Computed values

We ran phonons alone in PBEsol, at 300 K on Mg2In (P-62m) and found that its electronic mean free path ℓ at T = 300 K is 11.6 nm. When tetragonal Cd<sub>2</sub>Mg<sub>2</sub>Sr (I4/mmm) is calculated with r2SCAN+rVV10, the formation energy from the elements is -0.22 eV atom⁻¹. When LiSrIBr2 (P63/mmc) is calculated with a symmetry test for piezoelectricity, the abs(d<sub>33</sub>) is 0.0 pC/N, the largest squared coupling factor of the longitudinal thickness mode is 0.0 %, the maximum longitudinal piezoelectric coefficient d<sub>33</sub> is 0.0 pC/N, the piezoelectric coefficient e<sub>33</sub> along the direction of its maximum is 0.00 C/m², the largest transverse piezoelectric stress coefficient e<sub>31</sub>,f of a film clamped in plane is 0.00 C/m² and the largest g<sub>33</sub> over all crystal orientations is 0 mV m/N. We ran r2SCAN+D4 on monoclinic NO<sub>2</sub>BrF<sub>6</sub> (C2/m) and found that its crystallographic density D<sub>x</sub> is 3.00 g cm⁻³ and its energy above the convex hull of competing phases is 1 meV per atom. We ran HSE06+D3 on SrSn2P2 (R-3m) and found that its crystallographic density D<sub>x</sub> is 5.25 g cm⁻³ and its energy above the convex hull of competing phases is -39 meV per atom. We ran PBE on cubic AlZn<sub>6</sub>Li (Fm-3m) and found that its formation energy from the elements is -0.06 eV atom⁻¹. When 3R-ZrCl2 (R3m) is calculated with r2SCAN+rVV10, the smallest principal value of the conduction-band effective mass tensor is 0.827 m0, the effective electron mass m<sub>n</sub>* in the direction of largest mass is 0.93 m0, the electron effective mass for density of states calculations is 2.743 m0, the splitting between the lowest and next conduction bands at the conduction band minimum is 1.05 eV, the hole effective mass in the lightest direction is 0.468 m0 and the hole DOS mass is 3.316 m0. When La3TiBi5 (P63/mcm) is calculated with PBEsol, quasi-harmonic to first order, the linear thermal expansivity α averaged from 300 K to 1000 K using the PBEsol functional is 14.4 ×10⁻⁶ K⁻¹, the mean linear thermal expansivity at 300 K calculated with the PBEsol functional is 14.2 ×10⁻⁶ K⁻¹, the mode-averaged Grüneisen parameter at 300 K calculated with the PBEsol functional is 1.80 and the PBEsol temperature derivative of pressure at constant volume at 300 K is 2.56 MPa/K. We ran r2SCAN+rVV10 on monoclinic KAsS<sub>2</sub> (C2/c) and found that its frequency of the softest optical mode at the Brillouin-zone center is -9 cm⁻¹ and its wavenumber of the highest vibrational mode at the Brillouin zone center with TO–LO splitting is 385 cm⁻¹. We ran HSE06 on orthorhombic Ge<sub>3</sub>TeS<sub>2</sub> (Pnma) and found that its computed direct band gap is 1.40 eV and its computed band-gap energy (incl. SOC) is 1.37 eV. We ran r2SCAN, of the electrons alone, at long wavelengths on Nd2Ti2O7 (I4/mmm) and found that its refraction index is 2.248 and its refractive index anisotropy (Δn) is 0.011. We ran r2SCAN on Ra2MgF6 (I4/mmm) and found that its formation energy from the elements is -4.01 eV atom⁻¹. When orthorhombic Co<sub>3</sub>B (Pnma) is calculated with r2SCAN, the largest atomic magnetic moment is 1.52 μB, the magnetic polarization J is 1.34 T and the absolute DOS spin polarization at E<sub>F</sub> is 62 %. Experiment gives it an ordered moment of 1.116 μB (for Co, saturation magnetization) and a saturation moment per atom of 0.84 μB (printed per 3d atom). When rhombohedral KOCN (R-3m) (gap: HSE06, wavelength: 532, thickness: 500) is calculated with r2SCAN with independent particles and HSE06's gap, at long wavelengths, the index of refraction n(λ → ∞) at the independent-particle level is 1.48 and the long-wavelength birefringence in the independent-particle approximation is 0.324. We ran BEEF-vdW against the same structure on rhombohedral GaNaO<sub>2</sub> (R-3m) (compare: structure) and found that its BEEF-vdW excess energy over the more stable structure reported for the trial is 70 meV per atom. We ran HSE06+D3 on AsI3 (R-3) and found that its computed electronic band gap is 2.77 eV. As measured, AsI3 (R-3) has a band gap of 2.31 eV (90 K, indirect, optical absorption). We ran G0W0 with the Wannier-Mott model (from r2SCAN) on Cd(OH)Br (R3m) (remark: with the binding by the Wannier-Mott model) and found that its computed optical bandgap at the G0W0/BSE level is 3.59 eV. We ran r2SCAN+rVV10 on orthorhombic Li<sub>3</sub>NaI<sub>4</sub> (Pca2<sub>1</sub>) and found that its formation energy from the elements is -1.36 eV atom⁻¹. When rhombohedral Pt<sub>2</sub>MgLi<sub>3</sub>Ge<sub>2</sub> (R3m) is calculated with PBEsol, the crystallographic density D<sub>x</sub> is 8.55 g cm⁻³ and the electronic density of states at the Fermi level N(E<sub>F</sub>) is 0.32 per eV per atom. We ran r2SCAN on tetragonal Ni<sub>2</sub>YCaO<sub>4</sub> (P4/mmm) (remark: the magnetic order is undecided) and found that its largest atomic magnetic moment is 0.54 μB, its magnetic polarization J is 0.00 T, its absolute DOS spin polarization at E<sub>F</sub> is 0.0 % and its energetic preference for ferromagnetism over the lowest-lying alternative ordering is -2 meV per magnetic atom. When BaPd3As2 (P6/mmm) is calculated with r2SCAN, the computed electronic band gap is 0.00 eV. We ran HSE06 with spin-orbit coupling on monoclinic PbGe<sub>2</sub>S<sub>3</sub> (P2<sub>1</sub>/c) and found that its computed electronic band gap is 1.65 eV. We ran r2SCAN+rVV10 on tetragonal CsIBr (I4/mmm) and found that its formation energy from the elements is -1.36 eV atom⁻¹. When triclinic ReVO<sub>6</sub> (P1) is calculated with r2SCAN, the computed electronic band gap is 1.94 eV.